{"compound": "TiP-type HfAs(10-10) surface", "method": "r²SCAN", "work function Φ [eV]": 4.08}
{"compound": "Ag3AuTe2", "space_group": "I4132", "method": "r2SCAN+rVV10", "bulk modulus [GPa]": 53, "lab value": "bulk modulus = 52 GPa (cubic petzite, powder, high-pressure XRD)"}
{"compound": "tetragonal Ga2Ba3O6", "space_group": "No. 139", "method": "r²SCAN", "bulk modulus [GPa]": 107}
{"compound": "YAlO3", "space_group": "Pnma", "method": "r²SCAN", "density ρ [g/cm^3]": 5.35, "E_hull (compound itself excluded from the hull) [meV per atom]": -2, "cohesive energy Ec [eV per atom]": 6.88, "lab value": "density = 5.35 g/cm³ (orthorhombic perovskite)"}
{"compound": "orthorhombic Bi2O2S (bismuth oxysulfide)", "space_group": "No. 58", "method": "strained cells' levels (r2SCAN, without spin-orbit coupling)", "electron DP constant [eV]": 3.4}
{"compound": "YTa7O19", "space_group": "P-6c2", "method": "r²SCAN", "density ρ [g/cm^3]": 8.29, "E_hull (compound itself excluded from the hull) [meV per atom]": -4, "cohesive energy Ec [eV per atom]": 7.41}
{"compound": "orthorhombic CuZr2Si4(170) surface", "space_group": "No. 63", "method": "r2SCAN+rVV10", "work function Φ [eV]": 4.38}
{"compound": "Ti3Ni4P4", "space_group": "Pm", "method": "r²SCAN", "remark": "only rough, in a semimetal", "intermediate principal plasma energy normalized to the largest": 0.86}
{"compound": "Sr3TiTa4O15", "space_group": "Pc", "method": "r²SCAN", "bulk modulus [GPa]": 149}
{"compound": "CrPTe3", "space_group": "C2/m", "method": "Boltzmann equation in r2SCAN+rVV10", "remark": "without scattering by spins", "anisotropy factor κ_lat(max)/κ_lat(min) at T = 300 K from the BTE with the r2SCAN meta-GGA": 3.87, "smallest principal value of the lattice thermal conductivity tensor at 300 K from r²SCAN with van der Waals interactions [W/m-K]": 0.621, "BTE-calculated mean phonon thermal conductivity κph at 300 K using the r²SCAN functional [W/m-K]": 1.80}
{"compound": "orthorhombic SnTiO4", "space_group": "No. 65", "system": "gap: HSE06, wavelength: 589, thickness: 500", "method": "r2SCAN with independent particles and HSE06's gap", "variation of the optical absorption onset with polarisation [eV]": 0.45, "optical absorption coefficient α at 589 nm [per μm]": 0.00, "maximum theoretical power conversion efficiency (PCE) of a solar absorber layer 500 nm thick [%]": 0.0, "ε∞ (IPA)": 4.64, "Vd": 23.9}
{"compound": "PrAlSi", "space_group": "I41md", "system": "(105) surface", "method": "r2SCAN+rVV10", "E_surf [J/m^2]": 1.40}